Calculated properties

the Ge2 Hf1 Ru2 Sr1 (1 0 0) surface (space group Pmn21, orthorhombic) (slab thickness = 8.8 Å) was studied in PBE, where its work function φ equals 3.3 eV.
Within r2SCAN, a neutral Zr vacancy (site 1 of 2) in Hf3Zr2S3Se7 (space group P3m1) (45-atom cell, from the pure elements) (remark: doubtful: it includes the strain energy of another functional's geometry) is found to have an energy of formation of 8.2 eV.
Within optB88-vdW, Au2 Ge5 K6 Si3 (space group Pm, monoclinic) is found to have a harmonic mean of the directional hole effective masses of 0.494 mₑ.
Na4MgTe2BrCl (space group I4mm) was studied in LDA, where its average electron effective mass equals 0.36 mₑ.
Within PBEsol, yttrium oxytelluride (Y2O2Te) (space group I4/mmm, tetragonal) (remark: doubtful) is found to have an average electron effective mass of 1.96 mₑ.
Within PBE, Ag1 F6 Ga1 K2 (space group Fm-3m, cubic) is found to have an orientationally averaged electronic relative permittivity ε_r,∞ of 2.332, a direction-averaged n(0) of 1.527 and an optical birefringence (extraordinary minus ordinary) of 0.000.
Cobalt replacing silver (CoAg) (next to 3 F and 2 N) in Ag2 F3 N3 Nb2 (space group C2, monoclinic) (12.5% Co doping) was studied in PBEsol, where its cell length a equals 9.678 Å, its b-axis length equals 5.498 Å, its c lattice constant equals 5.860 Å, its avg. dopant–NN distance (5 neighbors) equals 2.179 Å and its ΔV_atom/V_atom equals -0.964 %.
Within SevenNet-l3i5 (machine-learned potential), a neutral beryllium-on-magnesium antisite defect (BeMg) in Be1 Mg1 O2 (space group P3m1, trigonal) (36-site supercell, all Δμ = 0 relative to the elemental phases) is found to have an energy of formation of -0.5 eV.
CdPb3S2Se2 (space group I4/mmm) was studied in r2SCAN, where its average electron effective mass equals 0.31 mₑ.
Within LDA, the (110) surface of Sc3In2N5 (space group I4/mmm) (4.5 Å film) is found to have an ionization energy of 4.4 eV.
Measurements on LiI (P63mc) find an optical gap of 6.12 eV (film, exciton spectrum). The (10-10) surface of LiI (space group P63mc) (7.9 Å film) was studied in HSE06, where its theoretical bandgap equals 5.4 eV.
CdTiCl6 (space group C2) was studied in HSEsol, where its theoretical E_g (direct) equals 3.183 eV.
Indium replacing silicon (InSi) (site 1 of 5) in C1 Ge5 Si5 Sn1 (space group Pm, monoclinic) (substitution level 1/10) was studied in PBEsol, where its substitutional energy equals -0.7 eV.
Within PBEsol, the Cd1 Mg3 O4 (0 1 0) surface (space group C2/m, monoclinic) (slab thickness = 6.2 Å) is found to have a theoretical bandgap of 0.9 eV.
A neutral lead self-interstitial (Pb(i)) in Ba1 Pb1 S1 Se1 (space group R3m, rhombohedral) (28-atom supercell) was studied in PBE, where its theoretical widest band gap in the vicinity of the Fermi level equals 0.664 eV and its theoretical highest occupied to lowest unoccupied eigenvalue gap equals 0.600 eV.
Within PBE+D3(BJ), Mo3 Se8 W1 (space group Pmm2, orthorhombic) is found to have a theoretical bandgap of 0.7 eV.
Experimentally, Al2 Ga1 N3 (alloy, P63mc) has a band gap of 4.87 eV (film, optical transmittance and reflectance). Within PBE+D3(BJ), a neutral vacancy on the nitrogen sublattice (VN) (next to 4 Al) in Al2 Ga1 N3 (space group Cmc21, orthorhombic) (24-atom supercell) is found to have a theoretical widest band gap in the vicinity of the Fermi level of 2.286 eV and a theoretical highest occupied to lowest unoccupied eigenvalue gap of 0.000 eV.
The (10-10) surface of Cs2ClBr (space group R-3m) (4.4 Å film) was studied in PBE, where its avg. NN distance r_NN equals 3.289 Å, its height difference between the highest and lowest nuclei in the film equals 7.955 Å and its minimum nearest-neighbour distance equals 3.139 Å.
Antimony replacing selenium (SbSe) (site 2 of 3) in Ga1 In3 S1 Se3 (space group P3m1, trigonal) ((0001) biaxial strain ε_∥ = -1.5% (ordered-cell indexing), 16.7% Sb) was studied in r2SCAN+D3(BJ), where its theoretical highest occupied to lowest unoccupied eigenvalue gap equals 0.000 eV.
Within PBEsol, a (110) film of ScPdSb (about 9 Å thick (on the ordered crystal's own axes)) is found to have a conduction band minimum below the vacuum level of 3.8 eV.
Copper replacing magnesium (CuMg) in Mg1 O2 Zn1 (space group P-4m2, tetragonal) (1-in-8 doping, with +2% equibiaxial strain parallel to (001)) was studied in PBE, where its total magnetic moment per cell equals 1 Bohr magnetons and its largest local magnetic moment (spin contribution) equals 0.578 Bohr magnetons.
the Co1 Rh1 (11-20) surface (space group R-3m, rhombohedral) (slab thickness = 6.6 Å) was studied in PBE, where its magnetic moment per atom equals 1.4 Bohr magnetons per atom.
the Al2 As1 In1 Sb2 (0 1 0) surface (space group Cm, monoclinic) (slab thickness = 8.7 Å) was studied in r2SCAN, where its conduction band minimum below the vacuum level equals 3.9 eV.
Within PBE, Ge1 In1 O7 Sc1 Si1 (space group P1, triclinic) (remark: doubtful: it includes the strain energy of another functional's geometry) is found to have an enthalpy of formation of -2.4 eV/atom.
Al2 Ca1 (space group I41/amd, tetragonal) was studied in PBEsol, where its DOS within ~0.4 eV of E_F equals 0.514 states/eV per atom.
Measurements on CdTe (P63mc) find a band gap of 1.47 eV (film, UV-Vis absorption). the hexagonal cadmium(II) telluride (11-20) surface (slab thickness = 6.9 Å) was studied in HSE06@PBE, where its theoretical bandgap equals 2.5 eV.
Al1 Ga3 In2 N6 (space group C2/m, monoclinic) was studied in LDA, where its harmonic mean of the directional hole effective masses equals 0.592 mₑ.
A neutral vacancy on the indium sublattice (VIn) in In1 Li1 O4 Sn1 (space group Pmc21, orthorhombic) (28-site supercell, all Δμ = 0 relative to the elemental phases) was studied in PBEsol (remark: doubtful: it includes the strain energy of another functional's geometry), where its energy of formation equals 8.9 eV.
Ag3 Cu1 Li4 S4 (space group I-42m, tetragonal) was studied in PET-OMAD-S (machine-learned potential), where its Hill-averaged shear modulus G_H equals 21.22 GPa, its VRH-averaged elastic modulus E equals 57.20 GPa, its highest Gamma-point phonon wavenumber of the calculated cell equals 388.0 cm^-1 and its ΔE_mix vs. P42/mmc LiCuS and P42/mmc LiAgS equals 0.930 meV per atom.
Within PBEsol, Hf substituting for Nb in TaNb3N4 (space group P-6m2) (1 in 9) (remark: doubtful) is found to have a DOS within ~0.4 eV of E_F of 0.203 states/eV per atom.
Within PBE, N1 Ti1 Zr1 (space group Cmmm, orthorhombic) is found to have an enthalpy of formation of -1.3 eV/atom.
Within PBEsol, a sheet of VSSe (space group P3m1) (3 layers) is found to have a theoretical bandgap of 0.0 eV.